{"compound": "Ga2GeO4", "space_group": "Ama2, #40", "method": "r²SCAN", "V/N [Å^3/atom]": 15}
{"compound": "filled β-manganese Mo3Co2N", "method": "r²SCAN", "V/N [Å^3/atom]": 12, "observed": "volume 12.34 Å³/atom (diffraction)"}
{"compound": "LaAgF4", "space_group": "P-6, #174", "method": "HSEsol", "V/N [Å^3/atom]": 14}
{"compound": "Li2YSi2", "space_group": "I4/mmm, #139", "method": "r2SCAN+rVV10", "V/N [Å^3/atom]": 18}
{"compound": "Sc3Mg2Pd3", "space_group": "P63/mcm", "method": "r²SCAN", "V/N [Å^3/atom]": 19}
{"compound": "SrCuScSe3", "space_group": "Cmcm", "method": "r²SCAN", "V/N [Å^3/atom]": 23}
{"compound": "yttrium monoaluminate perovskite", "method": "r²SCAN", "V/N [Å^3/atom]": 10, "observed": "YAlO3 (P63/mmc): volume 12.34 Å³/atom (diffraction)"}
{"compound": "CuAl5Se8", "space_group": "F-43m, #216", "method": "r²SCAN", "V/N [Å^3/atom]": 21}
{"compound": "Ba2ZnTeO6", "space_group": "C2/m, #12", "method": "r2SCANh", "V/N [Å^3/atom]": 14}
{"compound": "ZnPo", "space_group": "F-43m", "method": "r²SCAN", "V/N [Å^3/atom]": 32, "observed": "volume 31.39 Å³/atom (diffraction)"}
{"compound": "NiSi2", "space_group": "Fm-3m", "method": "r²SCAN", "V/N [Å^3/atom]": 13, "observed": "volume 13.17 Å³/atom (diffraction)"}
{"compound": "W3Sn", "space_group": "Pm-3n", "method": "r²SCAN", "V/N [Å^3/atom]": 17}
{"compound": "Dy2MgTiO6", "space_group": "P2_1/c, #14", "method": "HSE06", "V/N [Å^3/atom]": 11}
{"compound": "BiTeSe3", "space_group": "P2_1/m, #11", "method": "r2SCAN+rVV10", "V/N [Å^3/atom]": 31}
{"compound": "Hf3Ni4Ge4", "space_group": "Immm, #71", "method": "r²SCAN", "V/N [Å^3/atom]": 15}
{"compound": "ZrWO4", "space_group": "P-1", "system": "no spin", "method": "r2SCAN+U", "V/N [Å^3/atom]": 12}
{"compound": "Sr2PrInSe5", "space_group": "Cmc2_1, #36", "method": "r2SCAN+rVV10", "V/N [Å^3/atom]": 28}
{"compound": "SrCu2Si2", "space_group": "I4/mmm, #139", "method": "r²SCAN", "V/N [Å^3/atom]": 17, "observed": "volume 17.64 Å³/atom (diffraction)"}
{"compound": "Ag2HgSnSe2S2", "space_group": "C2, #5", "method": "r²SCAN", "V/N [Å^3/atom]": 26}
{"compound": "ordered Zr0.2Ti0.8C", "space_group": "I4/m, #87", "system": "no spin", "method": "r²SCAN", "V/N [Å^3/atom]": 11}
{"compound": "Mn(BF4)F", "space_group": "C2/c, #15", "method": "r2SCAN+U", "V/N [Å^3/atom]": 13}
{"compound": "YNiGa", "space_group": "Pnma, #62", "method": "r2SCAN+rVV10", "V/N [Å^3/atom]": 18}
{"compound": "Ti5VFe4", "space_group": "R-3m, #166", "method": "r²SCAN", "V/N [Å^3/atom]": 13}
{"compound": "Mg3Zr3N", "space_group": "Fd-3m, #227", "method": "r²SCAN", "V/N [Å^3/atom]": 19}
{"compound": "Sr2FeO3", "space_group": "Immm, #71", "method": "r²SCAN", "V/N [Å^3/atom]": 15}
{"compound": "SrCuP", "space_group": "P63/mmc", "method": "r²SCAN", "V/N [Å^3/atom]": 21}
{"compound": "CoTa2O6", "space_group": "P42/mnm", "method": "r²SCAN", "V/N [Å^3/atom]": 11, "observed": "volume 11.43 Å³/atom (diffraction)"}
{"compound": "AlS (aluminium monosulfide)", "space_group": "R3m, #160", "method": "rev-vdW-DF2", "V/N [Å^3/atom]": 22}
{"compound": "HfPd5", "space_group": "Cmmm, #65", "method": "r²SCAN", "V/N [Å^3/atom]": 16}
{"compound": "fergusonite LaNbO4", "space_group": "C2/c", "method": "HSEsol", "V/N [Å^3/atom]": 13, "observed": "volume 13.95 Å³/atom (diffraction)"}
{"compound": "HgSn2As2", "space_group": "C2/m, #12", "method": "r2SCAN+rVV10", "V/N [Å^3/atom]": 26}
{"compound": "KOsF6 (potassium hexafluoroosmate(V))", "space_group": "R-3, #148", "method": "r2SCANh", "V/N [Å^3/atom]": 15, "observed": "volume 15.14 Å³/atom (diffraction)"}